First-principles data

Calculations on NbW2Mo2Si10 (Fmmm, No. 69) with GGA-PBEsol yield a lattice constant a of 4.540 Å, a lattice constant b of 7.887 Å, a lattice constant c of 22.68 Å, a density of 7.633 g/cm³, a mean distance to the nearest neighbour of 2.608 Å and a shortest distance from Mo to its first shell of neighbours of 2.599 Å. With SCAN, we obtain for IrCoNiAl3 (P3m1) a magnetic moment of 0.26 μB/atom. With HSE06@PBE, we obtain for Hf2ZrO6 (P-3m1) a calculated band gap of 5.53 eV. With GGA-PBEsol, we obtain for a 2D sheet of gallium(II) telluride an electron affinity of 3.82 eV. When In0.5Ga0.5N (alloy, wurtzite, P63mc) is measured, the band gap is 1.75 eV (film, 295 K, optical absorption). Calculations on InGaN2 (P-4m2) with HSE06@PBE yield a calculated band gap of 1.15 eV. With SevenNet-0 (machine-learned potential), we obtain for Cs4AsF (R-3m, No. 166) (remark: doubtful: it relaxed to a cell whose proportions differ from the given one's by over 8%) an elastic constant C44 of 19.84 GPa. With AM05, we obtain for BC2N (Pmm2) a calculated smallest direct gap of 1.779 eV. Calculations on ordered Ta0.5Nb0.5Co2 (F-43m, No. 216) with MACE-MPA-0 (machine-learned potential) yield a bulk modulus of 240 GPa. With GGA-PBEsol, we obtain for a 2D sheet of antimony(III) telluride (+3% biaxial strain in its plane) a mean distance to the nearest neighbour of 3.041 Å, a height between the outermost atoms of 7.122 Å, a shortest distance from Sb to its first shell of neighbours of 3.011 Å and a longest distance from Sb to its first shell of neighbours of 3.161 Å. With r²SCAN, we obtain for Sr3Mn2O8 (R-3m) a volume of 13.8 Å³/atom. With GGA-PBEsol, we obtain for a sheet of W3S4Se2 (+3% uniaxial strain along a shortest lattice vector) a transverse strain in the plane of -0.624 %. Calculations on CaTiCd4Sb4 (P2/m) (+1.2% uniaxial strain along [010]) with GGA-PBEsol yield a density of states within about 0.2 eV of the Fermi level of 0.443 states/eV per atom, a spin polarisation near the Fermi level of 70.41 %, a largest spin moment on one atom of 1.249 μB, an energy relative to the unstrained cell of 0.446 meV/atom and a uniaxial stress, positive in tension of 0.538 GPa. As measured, NbS2 (3-layer polytype, R3m) at ambient pressure has a highest zone-centre phonon of 450 cm⁻¹ (Raman spectroscopy). Calculations on 2H-niobium disulphide (P63/mmc, No. 194) (at 2 GPa) with rev-vdW-DF2 (remark: without LO-TO splitting) yield a highest zone-center phonon of 396 cm-1. With GGA-PBE, we obtain for Cu2Ag5In3 (Pm, No. 6) (-3% biaxial strain in the (001) plane) a volume of 18.7 Å³/atom. With LDA, we obtain for Sc4Co7Ge6 (Im-3m, No. 229) (+0.8% uniaxial strain along [111]) a volume of 13.3 Å³/atom. With revTPSS, we obtain for Cd2SeTe (R3m) (remark: doubtful: it includes the strain energy of another functional's geometry) an energy relative to the Cm structure of 2.45 meV/atom.